Simulation summary

Within HSE, rock-salt EuSe (space group Fm-3m) is found to have a lattice constant a of 6.213 Å. Experiment gives EuSe (Fm-3m) a = 6.191 Å.
CuSe₃Br (space group Pmna) was studied in r²SCANh, where its lattice constant a equals 14.348 Å, its lattice constant b equals 4.827 Å and its lattice constant c equals 7.573 Å. In experiments on CuSe3Br (Pmna), a = 14.363, b = 4.488, c = 7.696 Å (diffraction, on the paper's own axes).
NbSbO4 (space group Pna21) was studied in r²SCAN+rVV10, where its lattice constant a equals 5.534 Å, its lattice constant b equals 4.885 Å and its lattice constant c equals 11.857 Å. Measurements on it find a = 5.557, b = 4.932, c = 11.795 Å (diffraction, on the paper's own axes).
cubic Tl₂Cd₂(SO₄)₃ was studied in r²SCANh, where its lattice constant a equals 10.399 Å. In the lab, it shows a = 10.374 Å (diffraction).
PbCu₂O₂ (space group C2/c) was studied in RPBE, where its lattice constant a equals 8.390 Å, its lattice constant b equals 8.680 Å, its lattice constant c equals 6.129 Å and its cell angle β equals 131.45 degrees. Experimentally, it has a = 8.223, b = 8.289, c = 6.015 Å (diffraction, on the paper's own axes).
Within r²SCAN+U, ilmenite NiTiO3 (space group R-3) is found to have a lattice constant a of 5.042 Å and a lattice constant c of 13.797 Å. As measured, NiTiO3 (R-3) has a = 5.044, c = 13.819 Å (ilmenite).
β-GaS (space group P63/mmc) was studied in r²SCAN, where its lattice constant a equals 3.594 Å and its lattice constant c equals 16.127 Å. Experimentally, it has a = 3.585, c = 15.5 Å (hP8).
α-MnAs was studied in MS2, where its lattice constant a equals 3.685 Å and its lattice constant c equals 5.476 Å. When it is measured, a = 3.72, c = 5.7 Å (NiAs type).
Within revTPSS, PdPb₂ (space group I4/mcm) is found to have a lattice constant a of 6.898 Å and a lattice constant c of 5.781 Å. In the lab, it shows a = 6.849, c = 5.833 Å (CuAl2 type, X-ray diffraction).
CaB6 (space group Pm-3m) was studied in vdW-DF3-opt2, where its lattice constant a equals 4.126 Å. Experiment gives it a = 4.144 Å (CaB6 type).
Na2CdGe2S6 (space group Cc) was studied in GGA-PBEsol, where its lattice constant a equals 7.306 Å, its lattice constant b equals 12.636 Å, its lattice constant c equals 11.546 Å and its cell angle β equals 99.15 degrees.
FeGe2 (space group I4/mcm) was studied in r²SCAN0, where its lattice constant a equals 6.010 Å and its lattice constant c equals 4.946 Å. In the lab, it shows a = 5.899 Å (CuAl2 type).
Within HSE, hexagonal CuS is found to have a lattice constant a of 3.809 Å and a lattice constant c of 16.421 Å. In the lab, CuS (P63/mmc) shows a = 3.79 Å (covellite).
Within r²SCAN+D3, marokite (CaMn₂O₄) is found to have a lattice constant a of 3.146 Å, a lattice constant b of 9.897 Å and a lattice constant c of 9.649 Å. As measured, it has a = 3.155, b = 9.988, c = 9.677 Å (293 K, diffraction, on the paper's own axes).
Within vdW-DF3-opt2, LuNiSi₃ (space group Cmmm) is found to have a lattice constant a of 3.904 Å, a lattice constant b of 20.845 Å and a lattice constant c of 3.896 Å.
FeSi-type RuGe was studied in revPBE, where its lattice constant a equals 4.912 Å. As measured, RuGe (P213) has a = 4.846 Å (FeSi type, x-ray diffraction).
Ni₃P (space group I4̄) was studied in r²SCAN0, where its lattice constant a equals 8.912 Å and its lattice constant c equals 4.279 Å. Measurements on it find a = 8.954 Å (Ni3P type, 298 K, powder XRD).
Cs₂W₃O₉(TeO₃) (space group P6₃) was studied in HSEsol, where its lattice constant a equals 7.279 Å and its lattice constant c equals 12.376 Å. In experiments on Cs2W3O9(TeO3) (P63), a = 7.328, c = 12.408 Å (296 K, diffraction).
FeSi-type OsSi (space group P2₁3) was studied in rev-vdW-DF2, where its lattice constant a equals 4.780 Å. Experiment gives it a = 4.729 Å.
Within SCAN, cubic SrF₂ (space group Fm3̄m) is found to have a lattice constant a of 5.758 Å. Experiment gives SrF2 (Fm-3m) a = 5.8 Å (300 K).
Co2TiSi (space group Fm-3m) was studied in HSE06+D3, where its lattice constant a equals 5.643 Å. In the lab, it shows a = 5.743 Å.
Na₂SO₄-V was studied in PBE+D3, where its lattice constant a equals 5.867 Å, its lattice constant b equals 9.767 Å and its lattice constant c equals 12.330 Å. When it is measured, a = 5.86 Å (oF56, on the paper's own axes).
Within vdW-DF3-opt2, cubic SiP₂ is found to have a lattice constant a of 5.732 Å. Experiment gives it a = 5.704 Å (cubic pyrite-type, powder X-ray diffraction).
Within vdW-DF3-opt2, gamma-Ag2WO4 (space group Fd-3m) is found to have a lattice constant a of 9.347 Å. Experiment gives it a = 9.335 Å (powder X-ray diffraction).